DFT results

## Sr3Ge2As4 (P2_1/c)
PBEsol results
formation enthalpy: -0.80 eV per atom

## Al5Mn2 (P4/mbm), (100) surface plane, 13.2 Å slab
PBEsol results
remark: doubtful: it includes the strain energy of another functional's geometry
E_surf: 1.86 J/m²

## NaCl-type GaTe
revPBE results
DOS within ~0.4 eV of EF: 0.371 states/eV per atom

## CrOCl (Pmmn), isolated sheet, 3 monolayers
r²SCAN+rVV10 results
magnetic moment: 1.00 μB per atom

## AlAg2Mg (Fm-3m), (110) surface plane, 9.2 Å slab
EAM (force field) results
E_surf: 0.74 J/m²

## CdAg3 (P6_3/mmc), (0001) surface plane, 9.5 Å slab
WC results
remark: doubtful: it includes the strain energy of another functional's geometry
E_surf: 0.94 J/m²

## KH3F4 (R-3c), neutral missing F atom (next to 3 H), supercell size: 32 atoms, reference: pure elements
PW91 results
remark: doubtful: it includes the strain energy of another functional's geometry
defect formation enthalpy ΔHf: 6.64 eV

## PtRu3 (P-6m2), Ag atom occupying a Ru lattice site (site 3 of 4), biaxial ε∥ = -1% on (0001), 4.17% Ag
PBEsol results
unit cell dimension a: 2.680 Å
c lattice constant: 17.53 Å
mean dopant-site bond length (CN = 12): 2.686 Å
relative change in volume per atom: 0.364 %

## Na3PN2O6 (Imm2), (010) surface plane, 10.5 Å slab
revPBE results
remark: doubtful: it includes the strain energy of another functional's geometry
E_surf: 0.17 J/m²

## FeB-type HfSi
PET-MAD-S 1.6 (machine-learned potential) results
cell volume per atom: 16.9 A^3/atom
lab value: volume = 16.97 Å³/atom (diffraction)

## Si4GeCSn2 (Cm)
PBEsol results
formation enthalpy: 0.28 eV per atom

## PdPtGe2 (P2_1/m), (010) surface plane, 3.6 Å slab
PBEsol results
E_surf: 1.04 J/m²

## α-Sn (Fd-3m), (110) surface plane, H-capped slab of thickness 4.6 Å
PET-OMAD-S (machine-learned potential) results
surface energy γ relative to the bulk crystal and gas-phase H2: 0.481 J/m²

## NiCoGeSi (Pmc2_1), (010) surface plane, 17.7 Å slab
PBE results
mean distance to the closest neighbouring atom: 2.297 Å
slab thickness between the outermost nuclei: 16.36 Å
minimum atomic pair distance r_min: 2.240 Å

## karrooite (Ti2MgO5) (Cmcm), (001) surface plane, 10.0 Å slab
PBEsol results
E_vac − E_CBM: 3.86 eV

## Ir2PdZnB2 (Cc)
PBE results
mean separation ⟨d⟩ between zinc and its 3 closest neighbors: 2.537 Å

## Mo4ZrHf (F-43m), W atom occupying a Mo lattice site, doped with 25% tungsten
LDA results
DOS within ~0.4 eV of EF: 0.564 states/eV per atom

## TiZrO4 (P2_1), (001) surface plane, 15.2 Å slab
PBEsol results
E_vac − E_VBM: 4.29 eV

## Al4PAs2Sb (Cm), (010) surface, 6.1 Å film
PBEsol results
E_vac − E_CBM: 5.15 eV

## alpha-Cr2O3, P atom occupying an O lattice site, 1-in-24 replacement
PBEsol results
ΔE_sub: 6.12 eV

## Mg3SSeTe (Imm2), (100) surface plane, 8.5 Å slab
PBE+D3(BJ) results
E_vac − E_VBM: 5.53 eV

## delta-SnAu, (11-20) surface plane, 4.3 Å slab
LDA results
mean distance to the closest neighbouring atom: 2.707 Å
slab thickness between the outermost nuclei: 2.812 Å
minimum atomic pair distance r_min: 2.707 Å

## Sn2ZrSe5S, isolated sheet
PBEsol results
formation enthalpy: -0.65 eV per atom

## Sn2Si3Ge5 (Cm)
PET-OMat-S (machine-learned potential) results
cell volume per atom: 24.8 A^3/atom